LDA run on In2SSeTe in Cm, atomically thin sheet, 3 ML (remark: doubtful) finished: work function Φ = 5.26 eV
PBEsol run on CaY3 in P63/mmc, (0001) surface, 11.4 Å film finished: work function Φ = 3.18 eV
HSE12s run on AsSe5Y6(010) surface in C2/m, 18.1 Å thick finished: work function Φ = 2.64 eV
PBEsol run on B20 nickel monosilicide(001) surface in P213, 8.9 Å thick finished: work function Φ = 4.79 eV; vs measured: NiSi (Pnma): work function 4.82 eV
HSE06 run on monoclinic C5V6(110) surface in C2/m, 4.2 Å thick finished: work function Φ = 3.21 eV
r²SCAN run on Ta4WSe10, Sb substituting for Ta (site 4 of 4) in a sheet, 1 in 8 finished: work function Φ = 5.46 eV
r²SCAN run on PdPt2Ti2(100) surface in P4/mbm, 3.6 Å thick finished: work function Φ = 4.54 eV
r²SCAN run on Se8TaZr3, neutral missing Se atom (v_Se) (site 1 of 4) in a sheet, calculated in a cell of 36 atoms finished: work function Φ = 5.08 eV
LDA run on V4NiGa in Cmmm, (100) surface, 7.8 Å film finished: work function Φ = 4.78 eV
PBEsol run on Co4Ge6Hf(001) surface in I-42m, 12.8 Å thick finished: work function Φ = 4.98 eV
optPBE-vdW run on AsLa2Pd2Si(11-20) surface in P-6m2, 10.7 Å thick finished: work function Φ = 3.90 eV
r2SCAN+D3(BJ) run on Zr5TaZn4 in P4/mmm, (110) surface, 7.1 Å film finished: work function Φ = 4.12 eV
BEEF-vdW run on PtSr2Zn(010) surface in P21/m, 6.6 Å thick finished: work function Φ = 2.99 eV
PBEsol run on CoNi2Sr(11-20) surface in R-3m, 6.0 Å thick finished: work function Φ = 3.62 eV
PBEsol run on CaCuLaNi(010) surface in Amm2, 3.9 Å thick finished: work function Φ = 2.74 eV
PBEsol run on InZr2(001) surface in C2/m, 6.9 Å thick finished: work function Φ = 3.75 eV
r²SCAN run on InNiPdY, slab model of the (110) surface, thickness of about 9 Å, with substitution of the outermost In by Pb finished: work function Φ = 3.36 eV
HSE06 run on As2HfNi, slab model of the (001) surface, roughly 13 angstroms thick, using the ordered phase's crystallographic axes, outermost arsenic atoms replaced by phosphorus finished: work function Φ = 4.61 eV
HSE06 run on NbNi3, (0001) film, about 13 Å thick, with Ta for the outermost Nb finished: work function Φ = 5.06 eV
r²SCAN run on MgS2Sc(10-10) surface in R-3m, 10.4 Å thick finished: work function Φ = 4.02 eV
r²SCAN run on CaSn2(11-20) surface in R-3m, 4.4 Å thick finished: work function Φ = 3.47 eV
PBEsol run on AsNZr2(110) surface in P4/mmm, 5.0 Å thick finished: work function Φ = 3.84 eV
vdW-DF3-opt2 run on BCoNSc(100) surface in P4/nmm, 6.6 Å thick finished: work function Φ = 4.32 eV
HSE03 run on Ca3CuPd, slab model of the (010) surface, roughly 8 angstroms thick, using the ordered phase's crystallographic axes, outermost calcium atoms replaced by barium (remark: doubtful: this k-mesh is coarse for a metal) finished: work function Φ = 2.51 eV
r²SCAN run on H2Sr2Te(100) surface in I4/mmm, 6.2 Å thick finished: work function Φ = 3.24 eV
r²SCAN run on Ce2Si7(110) surface in Cmmm, 5.7 Å thick finished: work function Φ = 3.89 eV
r²SCAN run on Co2Ga5La(100) surface in Immm, 7.9 Å thick finished: work function Φ = 4.39 eV
LDA run on vanadium diselenide, atomically thin sheet finished: work function Φ = 5.60 eV
r2SCAN+SOC run on Ag7Au2Ga2(010) surface in C2/m, 8.0 Å thick finished: work function Φ = 4.36 eV
r²SCAN run on AlCo2Ni(100) surface in I-4m2, 9.1 Å thick finished: work function Φ = 4.67 eV
PBEsol run on iridium monosilicide(100) surface in P21/c, 12.6 Å thick finished: work function Φ = 5.04 eV; vs measured: IrSi (Pnma): work function 5.08 eV (photoemission in UHV)
rev-vdW-DF2 run on MgRh2Ta(110) surface in P4/mmm, 8.6 Å thick finished: work function Φ = 4.65 eV